DFT results

When hexagonal MgHf4InC2 [#187] is calculated with SevenNet-0 (machine-learned potential) (remark: without LO-TO splitting), the maximum zone-center phonon frequency (no LO-TO splitting) is 495 cm⁻¹.
When Ge2Sn4SiC [Amm2] (+1.6% uniaxial strain along [100], other dimensions held) is calculated with r²SCAN (remark: without LO-TO splitting), the maximum zone-center phonon frequency (no LO-TO splitting) is 486 cm⁻¹.
When triclinic NiO2F2 [#2] is calculated with rVV10 (remark: without LO-TO splitting), the maximum zone-center phonon frequency (no LO-TO splitting) is 1184 cm⁻¹.
We ran PET-MAD-S 1.6+D3(BJ) (machine-learned potential) on rhombohedral YZnPO [#166] (+4.5% shear strain between [1-100] and [11-20]) (remark: without LO-TO splitting) and found that its maximum zone-center phonon frequency (no LO-TO splitting) is 465 cm⁻¹.
When tetragonal PtAu4 [#87] (-0.75% biaxial strain in the (100) plane) is calculated with PET-OMAD-S (machine-learned potential) (remark: without LO-TO splitting), the maximum zone-center phonon frequency (no LO-TO splitting) is 143 cm⁻¹.
We ran PBEsol on orthorhombic PNbO4 [#63] (remark: without LO-TO splitting) and found that its maximum zone-center phonon frequency (no LO-TO splitting) is 1011 cm⁻¹.
When Ga4PSb3 [P3m1] (on the lattice of In4PSb3) is calculated with PET-OMat-S (machine-learned potential) (remark: without LO-TO splitting), the maximum zone-center phonon frequency (no LO-TO splitting) is 254 cm⁻¹.
We ran MACE-MPA-0 (machine-learned potential) on cubic Ca4Cu [#221] (remark: without LO-TO splitting) and found that its maximum zone-center phonon frequency (no LO-TO splitting) is 198 cm⁻¹.
When Ba2HfZrO6 [Fm-3m] (-2% biaxial strain in the (001) plane) is calculated with BEEF-vdW (remark: without LO-TO splitting), the maximum zone-center phonon frequency (no LO-TO splitting) is 822 cm⁻¹.
We ran PBEsol on InPO4 [I41/amd] (remark: without LO-TO splitting) and found that its maximum zone-center phonon frequency (no LO-TO splitting) is 1030 cm⁻¹.
When rhombohedral CsAuF6 [#148] is calculated with r2SCAN+D3(BJ)-ATM (remark: without LO-TO splitting), the maximum zone-center phonon frequency (no LO-TO splitting) is 625 cm⁻¹. In experiments on it, the highest zone-centre phonon is 640 cm⁻¹ (powder, infrared absorption).
When hexagonal LiSrP [#187] (-1.2% biaxial strain in the (11-20) plane) is calculated with LDA (remark: without LO-TO splitting), the maximum zone-center phonon frequency (no LO-TO splitting) is 462 cm⁻¹.